crystal; symmetry; system; method; remark; result; experiment
Y3Al2; P42/mnm; +1.2% uniaxial strain along [001]; PBE; -; volume per atom 26 Å³ per atom; -
ScAl3N4; Pm-3m; -; GW (G₀W₀@PBE); -; calculated Eg (direct) 3.586 eV; -
Cu3Sn; P63/mmc; +3% uniaxial strain along [1-100], other dimensions held; r2SCAN; -; softest optical mode frequency at q = 0 (negative if unstable) 80.21 cm⁻¹; -
rocksalt NbC; Fm-3m; -; PBEsol; without LO-TO splitting; highest optical phonon frequency at Γ 543 cm⁻¹; zone-centre TO phonon = 17 THz (zone-centre optical mode, TO and LO not distinguished)
MoNbRu2; P4/mmm; -; r2SCAN; -; "DOS within ~0.2 eV of EF 1.094 states/eV per atom; mean carrier speed at the Fermi energy 5.290 10⁵ m/s"; -
LiZnP; F-43m; -0.5% uniaxial strain along [001]; LDA; -; calculated Eg (direct) 1.812 eV; -
CdHgZnTe3; Imm2; +3% biaxial strain in the (001) plane; r2SCAN; -; "maximum first-shell bond length around tellurium 2.851 Å; out-of-plane strain normal to (001) -3.916 %"; -
HfGeO4; Pmmm; -; MACE-MPA-0 (machine-learned potential); without LO-TO splitting; highest optical phonon frequency at Γ 851 cm⁻¹; -
Li2H2OS; Pm; -; vdW-DF-cx; doubtful; harmonic average of the effective mass of holes over crystal directions 0.807 m0; -
RhPb; P63/mmc; on the lattice of RhSn; r2SCAN; -; calculated Eg 0.0 eV; -
RuTa2NbO8; Cmmm; -; MACE-MPA-0 (machine-learned potential); -; "Hill shear modulus 66.33 GPa; E_VRH 179.9 GPa; ν_VRH 0.356; speed of sound (longitudinal, polycrystalline) 6.093 km/s; vt (polycrystal) 2.879 km/s; Debye temperature derived from elastic moduli 423.4 K"; -
In2GaAlSe6; R3; -; r2SCAN; -; volume per atom 23 Å³ per atom; -
ZnAl2; P-3m1; -; r2SCAN; -; volume per atom 15 Å³ per atom; -
Ta3Ru2Rh2Co5; Pmm2; -1.5% biaxial strain in the (001) plane; PBE; -; volume per atom 13 Å³ per atom; -
Al4Se3S; P3m1; +2.4% biaxial strain in the (0001) plane, other dimensions held; r2SCAN+D3(BJ); -; "harmonic average of the effective mass of holes over crystal directions 0.577 m0; E(ε) − E(0) 10.85 meV atom⁻¹; mean in-plane stress (negative in compression) 2.915 GPa"; -
Hf4CNS2; P312; -; MACE-MPA-0 (machine-learned potential); -; "Hill shear modulus 100.5 GPa; E_VRH 252.1 GPa; maximum zone-centre phonon frequency ω_max of the modelled cell 512.1 cm⁻¹; total-energy difference E − E(ordered P-3m1) -6.093 meV atom⁻¹"; -
TaIrO4; Cmmm; -; PBEsol; -; formation energy per atom -1.8 eV atom⁻¹; -
Ca2TiGeO6; P4/mmm; -; CHGNet 0.3.0 (machine-learned potential); -; "elastic stiffness constant C44 93.95 GPa; ν_VRH 0.279; speed of sound (longitudinal, polycrystalline) 8.520 km/s; vt (polycrystal) 4.719 km/s; Debye temperature derived from elastic moduli 696.7 K"; -
cuprite Cu2O; -; +3% uniaxial strain along [111]; HSE06+D3(BJ); -; calculated Eg (direct) 2.040 eV; unstrained Cu2O (cuprite, Pn-3m): band gap = 2.17 eV
CoFe; Cm; -; PBEsol; -; net magnetic moment μ 2.2 μ_B/atom; Fe0.5Co0.5 (Pm-3m): saturation moment per atom = 2.42 μB (magnetization)
Rb2MnSe2; Ibam; -; PBE; -; volume per atom 34 Å³ per atom; volume = 33.13 Å³/atom (diffraction)
Ga4AlP5; I-4; on the lattice of Ga4AlAs5; PBE; -; calculated Eg 1.2 eV; -
InGaO3; C2/m; at 4 GPa; PBEsol; -; calculated Eg (direct) 1.531 eV; InGaO3 (β-Ga2O3 type, C2/m) at ambient pressure: band gap = 3.3 eV (approximate)
Cs2SiF6; Fm-3m; -; PET-MAD-S 1.6 (machine-learned potential); -; formation energy per atom -3.5 eV atom⁻¹; formation enthalpy = -2801 kJ/mol (298 K)